Simulation summary

- half-Heusler BiNiSc: PBEsol volume 19.5 Å³/atom
- ZrSnSr2O6 (Fm-3m, cubic): PBEsol mean electron mass 0.37 m_e
- Hg3S2Se (P31m): Stillinger-Weber (force field) shear modulus (Hill average) 22.25 GPa, Young's modulus (Hill average) 59.65 GPa, elastic constant C11 93.80 GPa, elastic constant C12 49.05 GPa, elastic constant C13 44.31 GPa, elastic constant C33 98.17 GPa
- rock-salt lithium chloride, at a pressure of 6 GPa: revPBE+D3(BJ) volume 13.9 Å³/atom; vs experiment: LiCl (Fm-3m) at ambient pressure: volume = 17.00 Å³/atom (diffraction)
- V2ZrSSe5 (P3m1, trigonal), -1.2% biaxial strain parallel to (0001): LDA density of states within about 0.2 eV of the Fermi level 0.585 states/eV per atom, spin polarisation near the Fermi level 1.01 %, largest spin moment on one atom 0.576 μB
- AlB2-type NbB2 (P6/mmm), -2% uniaxial strain along [0001]: SevenNet-l3i5 (machine-learned potential) energy relative to the unstrained cell 3.757 meV/atom, uniaxial stress, positive in tension -6.539 GPa
- ordered Sr0.5Ca0.5F2 (R-3m, rhombohedral), +1.5% biaxial strain parallel to (0001): B3LYP calculated smallest direct gap 9.478 eV
- hexagonal Li3P (P63/mmc), +1% biaxial strain in the (0001) plane: r2SCAN lowest optical phonon at the zone centre (negative if imaginary) 129.7 cm⁻¹
- TiW4Ru5 (P4/mmm), +2.4% biaxial strain in the (001) plane: r2SCAN density of states within about 0.2 eV of the Fermi level 0.868 states/eV per atom, mean in-plane stress, positive in tension 9.227 GPa
- NiIrTi2Si2 (P2_1/m, monoclinic), +1.5% uniaxial strain parallel to [001]: r2SCAN energy relative to the unstrained cell 2.190 meV/atom, uniaxial stress, positive in tension 3.704 GPa
- ordered Sn0.75Ge0.25O2 (Pmmm, orthorhombic), -1% biaxial strain parallel to (001): PET-OMat-S (machine-learned potential) energy relative to the unstrained cell 3.918 meV/atom, mean in-plane stress, positive in tension -5.330 GPa
- ZrSi5N8 (Pm, monoclinic), +3% biaxial strain in (010), no Poisson relaxation: GFN1-xTB (tight binding) calculated band gap 1.43 eV
- Ge2Si (C2/m, monoclinic): GFN1-xTB (tight binding) lowest optical phonon at the zone centre (negative if imaginary) 70.81 cm⁻¹
- ZnHg2Te3 (C2, monoclinic), +1% strain along [100], no Poisson relaxation: LDA (remark: doubtful) mean electron mass 0.23 m_e
- MnMoGa2 (P21/m): PBE density of states within about 0.2 eV of the Fermi level 0.585 states/eV per atom, spin polarisation near the Fermi level -7.31 %, largest spin moment on one atom 2.528 μB
- InAl4P2As3 (R3m), +2% uniaxial strain along [0001]: PBEsol hole mass (harmonic mean over directions) 0.242 m_e, energy relative to the unstrained cell 3.523 meV/atom, uniaxial stress, positive in tension 2.493 GPa
- ordered PbS0.5Se0.25Te0.25 (Pmmm, orthorhombic): SevenNet-0 (machine-learned potential) lowest optical phonon at the zone centre (negative if imaginary) -71.60 cm⁻¹
- ZnPtSi (F-43m, cubic): SCAN density of states within about 0.2 eV of the Fermi level 0.371 states/eV per atom, mean Fermi velocity 10.51 10⁵ m/s
- NbTaTiSi6 (P2, monoclinic): SevenNet-l3i5 (machine-learned potential) bulk modulus 170 GPa
- GaAl2AsSb2 (P3m1), -2.25% biaxial strain in the (0001) plane: PBE energy relative to the unstrained cell 11.12 meV/atom, mean in-plane stress, positive in tension -2.899 GPa
- ordered LiTa0.5Nb0.5O3 (C2, monoclinic), +1.5% uniaxial strain parallel to [010]: PBE longest distance from Li to its first shell of neighbours 2.068 Å, mean transverse strain -0.113 %
- AlGa2In3Sb6 (P3m1, trigonal): PBEsol energy of formation -0.06 eV/atom
- Ca2PI (R-3m, rhombohedral), +2.4% strain along [11-20], no Poisson relaxation: GLLB-SC hole mass (harmonic mean over directions) 0.851 m_e
- ordered Cd0.5Hg0.5S (R-3m, rhombohedral): LDA lattice constant a 3.803 Å, lattice constant c 18.62 Å, density 8.059 g/cm³, mean distance to the nearest neighbour 2.677 Å